HISS gives 3R-Se<sub>2</sub>Ta (at 2 GPa) an electronic density of states near the Fermi level (within about 0.2 eV) of 0.611 states/eV per atom and an average band velocity magnitude at E<sub>F</sub> of 3.479 10⁵ m/s. PBEsol gives perovskite CaH<sub>3</sub>Rb (+1.6% biaxial strain in the (001) plane) an average volume per atom of 18.4 Å^3/atom. In experiments on unstrained CaH3Rb (Pm-3m), the volume is 18.80 Å³/atom (diffraction). r2SCAN predicts that C<sub>6</sub>H<sub>6</sub>BIO<sub>2</sub> in P-1, #2 (at 0.5 GPa) has a calculated VBM–CBM gap of 3.61 eV. SCAN+rVV10 predicts that pyrite-type N<sub>2</sub>Si (+1.2% biaxial strain in the (001) plane) has an average electron effective mass of 0.62 m_0. r2SCAN gives Cr<sub>2</sub>Ni<sub>2</sub>PdPt in P4/mmm, #123 (remark: not the ground state; doubtful) a bulk modulus of 248 GPa. PBEsol gives Ag<sub>3</sub>CuRu<sub>2</sub> in Amm2, #38 a calculated VBM–CBM gap of 0.00 eV. WC predicts that CrPt<sub>6</sub>Re in P4/mmm, #123 has a magnetic moment per atom of 0.52 μB/atom. r²SCAN+rVV10 predicts that C<sub>10</sub>H<sub>8</sub>Br<sub>2</sub>F<sub>2</sub>N<sub>2</sub>Pd in P-1, #2 (at 0.5 GPa) (remark: doubtful) has a hole effective mass (harmonic mean over directions) of 2.782 m_0. PBEsol predicts that half-Heusler CuMgSb (+3% biaxial strain in the (001) plane) has an average volume per atom of 20.2 Å^3/atom. Experiment gives unstrained CuMgSb (F-43m) a volume of 19.55 Å³/atom (diffraction). PBEsol predicts that B<sub>4</sub>Mn in Immm, #71 (-1.2% biaxial strain in the (100) plane) has an average volume per atom of 7.1 Å^3/atom. In the lab, unstrained B4Mn (C2/m) shows a volume of 7.33 Å³/atom (diffraction). HSE06 predicts that Cd5S4Se in I4/m (-1% uniaxial strain along [001]) has a calculated minimum direct band gap of 1.367 eV and a median of the optical transition energies of 5.388 eV. HSE06 predicts that BaCdBiBr in P4/nmm has an electronic density of states near the Fermi level (within about 0.2 eV) of 0.079 states/eV per atom. HSE06 gives MnNiSn in P6<sub>3</sub>/mmc, #194 (on the lattice of MnNiGe) an electronic density of states near the Fermi level (within about 0.2 eV) of 0.353 states/eV per atom, a spin polarization near the Fermi level of -47.50 % and a maximum site-projected spin moment of 3.638 Bohr magnetons. PET-OMat-S (machine-learned potential) gives AlCoNbRu in F-43m, #216 a bulk modulus of 199 GPa. r2SCAN gives In3GaAs3Bi in P4/mmm an average volume per atom of 24.4 Å^3/atom. HSE06 predicts that B<sub>5</sub>BiP<sub>2</sub>Sb<sub>2</sub> in R3m, #160 has a calculated VBM–CBM gap of 0.54 eV.